Calculations on InO4ScZn in R3m, No. 160 (+3% biaxial strain in the (0001) plane) with DFT (PBEsol) yield a lattice parameter a of 3.503 angstrom and a lattice parameter c of 25.70 angstrom.

With DFT (PBEsol), we obtain for a (10-10) slab of alpha-quartz O2Si (film 11.4 angstroms in thickness) a computed electronic band gap of 2.6 eV. In the lab, bulk O2Si (P3221) shows an optical gap of 9.65 eV (low-loss EELS onset).

Calculations on a (010) slab of IrPtSi2 in P2_1/m, No. 11 (film 3.5 angstroms in thickness) with DFT (PBE) yield a work function φ of 4.7 eV.

Calculations on a (10-10) slab of lonsdaleite Ge (10.4 Å layer with hydrogen surface passivation) with hybrid DFT (HSE06) yield a valence band maximum below the vacuum level of 4.7 eV.

Calculations on In3GaSe4 in I-42m with DFT (PBEsol) yield a lattice parameter a of 7.915 angstrom, a lattice parameter c of 6.524 angstrom, a D_calc of 5.932 g/cm3, a ⟨dNN⟩ of 2.671 angstrom and a mean nearest-neighbour (NN) distance of gallium for a coordination number of 4 of 2.446 angstrom.

Calculations on alpha-GeTe with DFT (LDA) yield a volume per atom of 25 Å³ per atom. When GeTe (Fm-3m) is measured, the volume is 27.27 Å³/atom (diffraction).

With SevenNet-0 (machine-learned potential), we obtain for Mg2Hf3O8 in P63mc a formation energy per atom of -3.2 eV atom⁻¹.

Calculations on a (11-20) film of InAl2N3 (about 10 Å thick (on the ordered crystal's own axes), with Sc for the outermost In) with DFT (PBE) yield an electron affinity χ of 3.0 eV.

With DFT (PBEsol), we obtain for a neutral lanthanum vacancy (V_La) in rhombohedral perovskite AlLaO3 (40-atom supercell, elemental reference states) a formation enthalpy of 12.5 eV.

Calculations on silver at the tin position (Ag_Sn) in GeO4Sn in P-42_1m, No. 113 (1 out of 4) with MACE-MPA-0 (machine-learned potential) yield an energy of substitution of 6.2 eV.

With PET-OMat-S (machine-learned potential), we obtain for a (100) slab of IrNiSi2 in Pmn2_1, No. 31 (film 5.2 angstroms in thickness) a surface formation energy of 1.8 J m⁻².

With DFT (PBE), we obtain for a (11-20) slab of CGeSiSn in P3m1, No. 156 (film 3.7 angstroms in thickness) a surface formation energy of 0.7 J m⁻².

With DFT (PBEsol), we obtain for Tl2SrPbI6 in C2/m a computed electronic band gap of 2.2 eV.

With DFT (PBE), we obtain for a (11-20) slab of MgO2Zn in R3m, No. 160 (film 8.1 angstroms in thickness) an electron affinity χ of 3.5 eV.

Calculations on antiperovskite CSc3Sn with DFT (PBEsol) yield a mean density of states in a window of roughly ±0.4 eV centred on EF of 0.440 states/eV per atom.

Calculations on a (11-20) slab of Al2AsP in R3m, No. 160 (film 9.9 angstroms in thickness) with SevenNet-l3i5 (machine-learned potential) yield a surface formation energy of 0.8 J m⁻².

Calculations on a (001) slab of CaCl2-type Br2Ca (film 10.8 angstroms in thickness) with DFT (PBEsol) yield a ⟨dNN⟩ of 2.802 angstrom, a distance between the top and bottom atomic planes of the slab of 8.814 angstrom and a minimum nearest-neighbour distance of 2.759 angstrom.

With DFT (PBEsol), we obtain for the (100) surface of In5P2As2Sb in I-4m2 (4.3 Å film) a ⟨dNN⟩ of 2.555 angstrom, a distance between the top and bottom atomic planes of the slab of 3.999 angstrom and a minimum nearest-neighbour distance of 2.479 angstrom.

Calculations on a neutral lithium vacancy (V_Li) in orthorhombic LiMgN (24 atoms/cell) with hybrid DFT (HSE06) yield a computed widest DOS gap near the Fermi level EF of 3.173 eV and a computed occupied-unoccupied gap of 0.000 eV. Experimentally, undoped LiMgN (alloy, Fm-3m) has a band gap of 3.3 eV.

With revPBE+D3(BJ), we obtain for MgZnCd4O6 in C2 a me* of 0.09 mₑ.

With DFT (PBEsol), we obtain for a (100) slab of AuCeSb2 in P4/nmm, No. 129 (film 6.6 angstroms in thickness) a max. atomic spin moment ms of 0.635 μ_B.

Calculations on the neutral carbon interstitial (C_i) in Al6LuTh in P-6m2, No. 187 (24-atom supercell, elemental reference states) with DFT (r2SCAN) yield a formation enthalpy of 1.0 eV.

With r2SCAN+rVV10, we obtain for Mo3Se3Te5W in Pm, No. 6 a mean nearest-neighbour (NN) distance of tellurium for a coordination number of 3 of 2.718 angstrom.

Calculations on FeMnNi2 in I-4m2, No. 119 with MEAM (force field) (remark: not the ground state) yield a c44 of 79.01 GPa.

With DFT (PBE), we obtain for AlN6Sc5 in C2/m, No. 12 a lattice parameter a of 16.31 angstrom, a length of lattice vector b of 3.144 angstrom and a lattice parameter c of 5.461 angstrom.

With DFT (PBEsol), we obtain for Ba2O6RuTa in P4/mmm, No. 123 a net magnetic moment μ of 0.1 μB/atom.

With DFT (r2SCAN), we obtain for a (10-11) slab of mitrofanovite Pt3Te4 in R-3m, No. 166 (film 10.4 angstroms in thickness) a mean density of states in a window of roughly ±0.2 eV centred on EF of 0.494 states/eV per atom.

With r2SCAN+SOC, we obtain for Pb4S2SeTe in Pmmm, No. 47 a computed electronic band gap of 0.0 eV.

Calculations on a neutral lattice vacancy (V_C) (site 2 of 2) in C in R-3m, No. 166 (36-atom supercell, elemental reference states) with optB86b-vdW (remark: doubtful: it includes the strain energy of another functional's geometry) yield a formation enthalpy of 7.8 eV.

With DFT (PBEsol), we obtain for a neutral nickel vacancy (V_Ni) in L12 FeNi3 in Pm-3m, No. 221 (32 atoms/cell) a mean density of states in a window of roughly ±0.4 eV centred on EF of 0.862 states/eV per atom, a spin polarization ratio near the Fermi energy of -55.49 %, a total magnetic moment per cell of 37.15 μ_B and a max. atomic spin moment ms of 2.877 μ_B.

With DFT (LDA), we obtain for the (010) surface of PbZrS3 in Pnma (5.6 Å film) a valence band maximum below the vacuum level of 5.7 eV.

Calculations on a sheet of In2SeTe in R3m, No. 160 (1L) with PBEsol+D3(BJ) yield a hole conductivity effective mass (directional harmonic mean) of 0.223 mₑ.